Calculated properties

Crystal; Space group; System; Theory; Remark; Result; observed
monoclinic CNNbTa; Cm; under uniaxial strain of -2.4% in the [010] direction; GGA-PBEsol; -; "lattice constant a 15.75 angstrom; lattice parameter b 2.946 angstrom; c-axis length 5.458 angstrom; crystallographic density Dx 11.80 g/cm³; average nearest-neighbor distance 2.185 angstrom; shortest bond length from C to its first coordination sphere 2.171 angstrom"; -
Tl2As2SnS6; P-3; -2.4% biaxial strain in the (0001) plane; HSE06@PBE; -; calculated band gap 1.88 eV; unstrained Tl2As2SnS6 (P-3): band gap = 1.68 eV (powder, diffuse reflectance)
monoclinic GeSi5; P2/m; -; r²SCAN; -; lowest optical-branch frequency at the BZ center (negative for an imaginary mode) 83.32 cm⁻¹; -
rhombohedral cobalt nickel silicide (CoNiSi4); R-3m; under uniaxial strain of +0.75% in the [0001] direction; GFN1-xTB (tight binding); -; V/N 14.2 Å³ per atom; -
chalcopyrite CuGaTe2; -; -; GGA-PBEsol; -; "GH 26.63 GPa; Young's modulus E in the Hill approximation 69.13 GPa; elastic stiffness c11 80.14 GPa; elastic stiffness c12 45.90 GPa; elastic stiffness c13 45.41 GPa"; Young's modulus = 60.4 GPa (chalcopyrite, ultrasound)
hexagonal cesium sodium selenide (Cs5NaSe3); P-62m; -; GGA-PBEsol; -; orientationally averaged effective hole mass (harmonic average) 0.794 m_0; -
BiSScTe2; -; two-dimensional (2D) nanosheet; GGA-PBE; doubtful; electron affinity 3.48 eV; -
CsCl-type RuSi; Pm-3m; at 4.5 GPa; MACE-MPA-0 (machine-learned potential); -; V/N 12.4 Å³ per atom; -
tetragonal IP2S4Sc; P4/mmm; under an applied pressure of 1.5 GPa; r²SCAN; -; "lattice constant a 4.402 angstrom; c-axis length 9.876 angstrom; crystallographic density Dx 3.141 g/cm³; average nearest-neighbor distance 2.402 angstrom; shortest bond length from S to its first coordination sphere 2.307 angstrom; longest S bond length in the first coordination shell 2.307 angstrom"; -
Ti2CCd; P63/mmc; -; GGA-PBE; -; DOS within ~0.2 eV of EF 0.636 states/eV per atom; -
tetragonal ordered Hf0.5Zr0.5O2; P-4m2; -; GGA-PBEsol; -; "lowest optical-branch frequency at the BZ center (negative for an imaginary mode) 91.70 cm⁻¹; orientationally averaged electronic relative permittivity εr,∞ 5.385; long-wavelength index of refraction (isotropic average) 2.321; birefringence (ne − no) -0.121"; -
rhombohedral silver lithium chloride (AgLiCl2); R-3m; under uniaxial strain of +1% in the [0001] direction; GGA-PBEsol; -; V/N 18.5 Å³ per atom; -
LaY2LuO6; Cm; -; MACE-MPA-0 (machine-learned potential); -; compression modulus 119 GPa; -
monoclinic Mg2MoO7Si; Cm; -; HSE06; -; calculated band gap 3.97 eV; -
orthorhombic TaZn2 intermetallic; Cmmm; under uniaxial strain of -0.8% in the [001] direction; GGA-PBEsol; -; calculated band gap 0.00 eV; -
tetragonal ordered Ge0.9Si0.1; I-4m2; -; GGA-PBE; -; "elastic stiffness c44 54.12 GPa; Hill-averaged Poisson ratio 0.197; theoretical Vickers hardness (Hv, empirical model) 6.836 GPa; longitudinal sound velocity vl (polycrystalline) 5.016 km/s; vt (polycrystal) 3.081 km/s; Debye temperature from elastic wave velocities 352.2 K"; -